First-principles data

With r2SCAN+D3(BJ), we obtain for a (010)-oriented surface of SrCaMgP2 (space group Cmc2_1) (8.2 Å slab) a surface energy γ of 1.08 J/m2.

Calculations on the point defect V_Mo (q = 0) in Ta2Mo (space group I4/mmm) (calculated in a cell of 27 atoms) with OFR2 yield a mean density of states in a window of roughly ±0.4 eV centred on E_F of 0.934 states/eV per atom.

With BEEF-vdW, we obtain for a (10-10)-oriented surface of Ti3IrCo2 (space group P-3m1) (3.7 Å slab) a net spin moment of 0.00 Bohr magnetons per atom.

Calculations on a (010)-oriented surface of Zr2TiN (space group Immm) (6.1 Å slab) with HSE06 yield a calculated E_gap of 0.00 eV.

Calculations on a (110)-oriented surface of Sc3Pd2Zn (space group P4/mmm) (4.7 Å slab) with HSEsol (remark: doubtful: it includes the strain energy of another functional's geometry) yield a surface energy γ of 1.40 J/m2.

Calculations on the point defect V_Te (q = 0) in SrTe2 (space group I4/mcm) (tellurium-rich, 48 atoms/cell) with PET-MAD-S 1.6 (machine-learned potential) yield a ΔE_f of 1.13 eV.

Calculations on a vanadium substitutional on Ti (site 1 of 3) in Ti4Ni2P3 (space group Amm2) (1 of 16 replaced) with HISS yield a mean density of states in a window of roughly ±0.4 eV centred on E_F of 0.340 states/eV per atom.

With PBEsol, we obtain for the point defect V_Br (q = 0) in Cs2NaAsBr6 (space group Fm-3m) (30-atom cell, chemical potentials of the pure elements) a ΔE_f of 2.28 eV.

With HSE06, we obtain for a (10-10)-oriented surface of ZrIrP (space group P-62m) (11.0 Å slab) a work function of 3.18 eV.

Calculations on a (110)-oriented surface of MoGaO4 (space group I4_1md) (6.9 Å slab) with PBEsol yield a mean density of states in a window of roughly ±0.2 eV centred on E_F of 0.300 states/eV per atom, a DOS spin polarization near E_F of -2.60 % and a largest local magnetic moment (spin contribution) of 0.759 μB.

Calculations on the point defect Ga_Tl in K2TlInO4 (space group P2/m) (1 of 6 replaced) with r2SCAN yield a lattice parameter a of 5.799 Å, a length of lattice vector b of 3.343 Å, a c-axis length of 6.404 Å, a mean dopant-site bond length (CN = 6) of 2.086 Å and a per-atom volume change ΔV/V_0 of -2.002 %.

Calculations on Ni4Cu (space group I4/mmm) with PBEsol yield a crystal density of 9.394 g/cm3, a nearest-neighbor distance averaged over all atoms of 2.440 Å and an average distance from Ni to its 12 nearest neighbors of 2.456 Å.

With r2SCAN, we obtain for Hf4GeSi (space group I422) a lattice parameter a of 6.566 Å and a c-axis length of 5.226 Å.

Calculations on Ca3Y (space group P4/nmm) with r2SCAN yield a mean density of states in a window of roughly ±0.4 eV centred on E_F of 1.170 states/eV per atom.

With r2SCAN+rVV10, we obtain for the point defect V_Sr (q = 0) in Sr3Rh2Cu (space group R-3c) (24-atom cell, chemical potentials of the pure elements) a ΔE_f of 2.31 eV.

With PBEsol, we obtain for the point defect Mg_Sc in Sc2Mn3Al (space group R-3m) (1 of 8 replaced) a mean density of states in a window of roughly ±0.4 eV centred on E_F of 0.984 states/eV per atom.

With r2SCAN+rVV10+SOC, we obtain for a (010)-oriented surface of ZrTa2C3 (space group C2/c) (4.8 Å slab) (remark: doubtful: it includes the strain energy of another functional's geometry) a surface energy γ of 3.65 J/m2.

Calculations on a sheet of WMo2S5Te (space group Cm) (number of layers: 3) with MGGAC yield a calculated E_gap of 0.00 eV.

Calculations on YMn3Al2Ga2O12 (space group C2/m) with HSE06 (remark: not the ground state) yield a crystal density of 5.563 g/cm3, a nearest-neighbor distance averaged over all atoms of 1.935 Å, a lattice parameter a of 10.24 Å, a length of lattice vector b of 7.253 Å, a c-axis length of 7.252 Å and a lattice angle β of the conventional cell of 134.9 °.

Calculations on Mg3Hf2TiN6 (space group C2/m) with PBEsol yield a volume per atom of 10.7 Å3/atom.

When Ga2Te5 (I4/m) is measured, the smallest direct gap is 1.36 eV (film, optical absorption corrected for scattering). With r2SCAN+D4, we obtain for the point defect Zn_Ga in Ga2Te5 (space group I4/m) (doped with 6.25% zinc) a calculated widest gap in the density of states around E_F of 1.187 eV and a calculated E_LUMO − E_HOMO of 0.000 eV.

With BLYP, we obtain for the (110) surface of Ti3Ru (space group Fm-3m) (11.0 Å film) a work function of 3.78 eV.

Calculations on Cd7HgO8 (space group Cmmm) with r2SCAN+D3(BJ) yield a ΔH_mix relative to HgO (Pnma) and CdO (Pnma) of 18.57 meV per atom.

With HSE06, we obtain for a (110)-oriented surface of Ba2LaAu (space group P4mm) (8.3 Å slab) a mean density of states in a window of roughly ±0.2 eV centred on E_F of 1.122 states/eV per atom.